Computed values

| compound | symmetry | case | theory | remark | result | measured |
|---|---|---|---|---|---|---|
| monoclinic Cu$_{2}$ZnGeTe$_{3}$S | Cm | - | r2SCAN+rVV10 | - | ρ$_{calc}$ 5.78 g/cm³; decomposition energy (negative if stable) 61 meV atom⁻¹; crystal binding energy relative to isolated atoms 3.34 eV per atom; N(E$_{F}$) 0.01 per eV per atom | - |
| Lu3Ga2Al3O12 | Ia-3d | - | r2SCAN | - | shear modulus of elasticity 103 GPa; modulus of elasticity 261 GPa | - |
| cubic barium silver phosphide Ba$_{2}$AgP | Fm-3m | temperature: 600, bands: hse06, carriers: holes, doping: 19 | AMSET without the carriers' screening of phonons (r2SCAN's bands fitted to HSE06's, with spin-orbit coupling) | - | Seebeck coefficient calculated with AMSET at 600 K and a hole concentration of 10¹⁹ cm⁻³ 442 uV/K; maximum p-type power factor at 600 K from AMSET 95.7 μW/(cm K²); p-type PF_max (AMSET, best axis, 600 K) 95.7 μW/(cm K²); AMSET p-type PF_best/PF_worst at 600 K and the optimal doping for the best axis 1.0; ZT_max (p-type, T = 600 K, κ$_{ph}$ assumed) 1.61 | - |
| orthorhombic sodium lanthanum rhodium oxide NaLaRh$_{2}$O$_{6}$(120) surface | Pmn2$_{1}$ | - | r2SCAN | - | work function 5.14 eV | - |
| tetragonal calcium lanthanum bismuth telluride Ca$_{4}$LaBiTe$_{4}$ | I4/m | - | r2SCAN with the gap of HSE06, with independent particles | - | imaginary part of the film's refractive index at 248 nm 1.56; film RI at 248 nm 2.69 | - |
| rhombohedral Th$_{4}$C$_{3}$As | R-3m | - | PBEsol | - | net magnetic moment μ 0.00 μ_B/atom | - |
| trigonal titanium vanadium carbide TiVC$_{2}$(10-14) surface | P-3m1 | - | r2SCAN | - | work function 4.19 eV | - |
| Zn5CrSn5N12 | Pc | - | r2SCAN | - | atomic volume 13.6 Å³/atom | - |
| InSb2S4Cl | C2/m | - | r2SCAN+rVV10 | - | frequency of the lowest Γ-point optical mode 38 cm-1; top of the phonon spectrum at Γ with the LO–TO correction applied 348 cm-1; average polar-mode frequency ⟨ω⟩ 59 cm-1 | - |
| cubic potassium magnesium bromide K$_{6}$MgBr$_{8}$ | Fm-3m | - | r2SCAN | - | atomic volume 36.8 Å³/atom | - |
| monoclinic magnesium chromium titanium oxide Mg$_{2}$CrTi$_{2}$O$_{8}$ | P2$_{1}$/c | - | r2SCAN+U | the magnetic order is undecided | net magnetic moment μ 0.15 μ_B/atom | - |
| tetragonal calcium lead telluride CaPb$_{4}$Te$_{5}$ | I4/m | - | r2SCAN+rVV10 | - | formation energy per atom -0.77 eV per atom | - |
| rhombohedral tin bismuth antimonide Sn$_{2}$BiSb$_{4}$ | R-3m | - | r2SCAN | - | theoretical energy gap 0.00 eV | - |
| monoclinic KMgHF$_{2}$ | P2/m | - | the Bethe-Salpeter equation (on r2SCAN's bands) | - | lowest singlet exciton binding energy from the Bethe–Salpeter equation 1.361 eV; energy of the first bright exciton relative to the lowest singlet exciton 0.000 meV; energy spacing from the lowest singlet exciton (S$_{1}$) to the first nondark one 0.000 meV; total oscillator strength f$_{tot}$ of the first bright exciton 4.12 per nm³; f$_{osc}$ (first bright exciton, optimal polarization) 12.4 per nm³; E(S$_{1}$) − E(T$_{1}$) 696.2 meV | - |
| orthorhombic scandium indium oxide Sc$_{3}$InO$_{6}$ | Ibca | - | HSE06 | - | theoretical energy gap 4.99 eV | - |
| tetragonal barium tantalum niobium oxide Ba$_{2}$TaNb$_{4}$O$_{9}$ | P4/mmm | - | r2SCAN | - | atomic volume 13.4 Å³/atom | - |
| perovskite calcium metastannate | - | - | HSE06 | - | theoretical energy gap 4.23 eV | band gap 4.4 eV (powder, diffuse reflectance) |
| monoclinic aluminum zirconium oxide Al$_{2}$Zr$_{5}$O$_{13}$(012) surface | P2/m | - | r2SCAN | perhaps lowered by a distortion | γ$_{surf}$ 0.75 J/m^2 | - |
| orthorhombic potassium silver zinc telluride KAgZnTe$_{2}$ | Pnma | - | HSE06 | - | theoretical min. direct gap 1.42 eV | - |
| BaCu6O4 | I4122 | - | r2SCAN+U | - | formation energy per atom -0.99 eV per atom | - |
| rhombohedral scandium gallium oxide ScGaO$_{3}$ | R-3 | - | r2SCANh | - | net magnetic moment μ 0.00 μ_B/atom | - |
| rock-salt BaO | Fm-3m | - | r2SCAN | - | electronic contribution to the dielectric constant from r2SCAN 3.88 | electronic permittivity 4 (298 K) |
| LiHfRhSn | F-43m | - | r2SCAN | - | electronic contribution to the dielectric constant from r2SCAN 16.00 | - |
| Tl2BaSnTe4 | I-42d | - | r2SCAN+rVV10 | - | ρ$_{calc}$ 6.52 g/cm³; decomposition energy (negative if stable) 26 meV atom⁻¹; crystal binding energy relative to isolated atoms 3.29 eV per atom; N(E$_{F}$) 0.01 per eV per atom | - |